Computed values

1. GeO2 (space group R32): DFT-PBE bulk modulus 41 GPa [observed: GeO2 (rutile structure, P42/mnm): bulk modulus = 257.6 GPa (298 K, adiabatic)]
2. double perovskite Ba2FeWO6 (space group Fm-3m): DFT-PBEsol density 7.745 g/cm³, mean distance to the nearest neighbour 2.141 Å, lattice constant a 8.059 Å, mean distance from the Fe site to its 6 nearest neighbours 2.084 Å [observed: a = 8.135 Å (diffraction)]
3. PbO, 2D sheet, uniaxial Δa/a_0 = +0.5%, with a the shortest lattice vector: DFT-PBEsol lowest optical phonon at the zone centre (negative if imaginary) 54.27 cm⁻¹
4. Sc2AlN3 (space group P-3m1), +1.6% uniaxial strain along [0001]: DFT-PBEsol volume 10.3 Å³ per atom
5. tetragonal Ba2PbSnO6 (space group P4/mmm): PW91 elastic constant C44 63.24 GPa, Poisson's ratio (Hill average) 0.232, longitudinal speed of sound in a polycrystal 5.372 km/s, transverse speed of sound in a polycrystal 3.174 km/s, elastic Debye temperature 416.6 K
6. orthorhombic Hf4NbN5 (space group Immm): DFT (LDA) density of states within about 0.2 eV of the Fermi level 0.346 states/eV per atom
7. wurtzite MgSe (space group P63mc): DFT-PBEsol (remark: without LO-TO splitting) top optical phonon 289 cm⁻¹
8. spinel CdAl2O4: MACE-MPA-0+D3(BJ) (machine-learned potential) energy of formation -2.64 eV per atom [observed: formation enthalpy = -1917 kJ/mol (298 K, Kubaschewski's thermochemical tables)]
9. orthorhombic TiSO5 (space group Pnma), +1.6% (001) biaxial strain: DFT-PBEsol longest distance from S to its first shell of neighbours 1.486 Å, strain normal to the (001) plane -1.506 %
10. trigonal CaZnO2 (space group P3m1), -4.5% (11-20) biaxial strain, out-of-plane dimension fixed: DFT (LDA) energy relative to the unstrained cell 45.20 meV/atom, mean in-plane stress, positive in tension -12.07 GPa
11. AgInSn (space group F-43m): DFT-PBEsol calculated band gap 0.00 eV
12. orthorhombic Hf2WNb2N5 (space group Immm): SevenNet-0 (machine-learned potential) lowest optical phonon at the zone centre (negative if imaginary) -201.2 cm⁻¹
13. hexagonal AlIn2Bi2As (space group P-6m2), at 1 GPa: DFT (LDA) volume 31.4 Å³ per atom
14. monoclinic HfTi3Si4 (space group Pm), Pm-ordered, unlike-pair fraction 30%: WC density of states within about 0.4 eV of the Fermi level 0.375 states/eV per atom
15. rhombohedral Fe5Co4Ni (space group R-3m), +2.25% (0001) biaxial strain: DFT-PBEsol volume 11.3 Å³ per atom
16. LuCo4B (space group P6/mmm): MACE-MPA-0 (machine-learned potential) volume 12.1 Å³ per atom
17. Co2NiSi6 (space group I4/mmm): vdW-DF2 calculated band gap 0.00 eV
18. cubic NiCoAl (space group F-43m), -2.25% (001) biaxial strain, out-of-plane dimension fixed: vdW-DF-C09 density of states within about 0.2 eV of the Fermi level 1.502 states/eV per atom, mean Fermi velocity 1.622 10⁵ m/s, spin polarisation near the Fermi level -65.11 %, largest spin moment on one atom 0.587 μB
19. orthorhombic W2GeSi3 (space group Amm2), -0.8% (001) biaxial strain: PW91 density of states within about 0.2 eV of the Fermi level 0.131 states/eV per atom
20. fcc Ni: DFT-PBE density of states within about 0.2 eV of the Fermi level 1.743 states/eV per atom, mean Fermi velocity 2.737 10⁵ m/s, spin polarisation near the Fermi level -80.39 %, largest spin moment on one atom 0.676 μB [observed: ordered moment = 0.6 μB (for Ni, reduced to saturation at 0 K)]
21. Hf2TiVN4 (space group P4mm), at 8 GPa: DFT-r2SCAN change in volume -2.728 %
22. tetragonal La2BiAlO6 (space group P4/mmm): PBE+U (remark: doubtful) density of states within about 0.2 eV of the Fermi level 0.332 states/eV per atom
23. tetragonal CuZr2: DFT (LDA) density of states within about 0.2 eV of the Fermi level 0.583 states/eV per atom, mean Fermi velocity 4.291 10⁵ m/s
24. monoclinic CdZn2O3 (space group C2): MACE-MPA-0 (machine-learned potential) volume 13.8 Å³ per atom
25. Li2Ca2AsSb (space group P4mm): HSE06@PBE calculated band gap 1.40 eV
26. cubic Laves phase Au2Pb, -2% (001) biaxial strain: PBE0 calculated band gap 0.00 eV [observed: unstrained Au2Pb (Fd-3m): band gap = 0 eV (a metal, no gap)]
27. trigonal Mo3Si5C8 (space group P3m1), +2% (10-10) biaxial strain, out-of-plane dimension fixed: DFT-r2SCAN mean distance to the nearest neighbour 1.937 Å, shortest distance from C to its first shell of neighbours 1.887 Å, longest distance from C to its first shell of neighbours 2.173 Å
28. trigonal Sn2S3Se (space group P3m1): DFT (LDA) (remark: doubtful: it includes the strain energy of another functional's geometry) energy of formation -0.46 eV per atom
29. cubic Al3InP4 (space group P-43m): PBE+D3 hole mass (harmonic mean over directions) 0.351 m_e
30. cubic ZrSi (space group Pm-3m): revPBE density of states within about 0.4 eV of the Fermi level 1.277 states/eV per atom, energy relative to the Cmmm structure 218.8 meV/atom
31. NdOCl (space group Cmme), on the lattice of NdOBr: DFT-HSE06 net moment 0.00 μB per atom
32. rhombohedral Zr3Si3N8 (space group R3): DFT-PBEsol calculated band gap 2.42 eV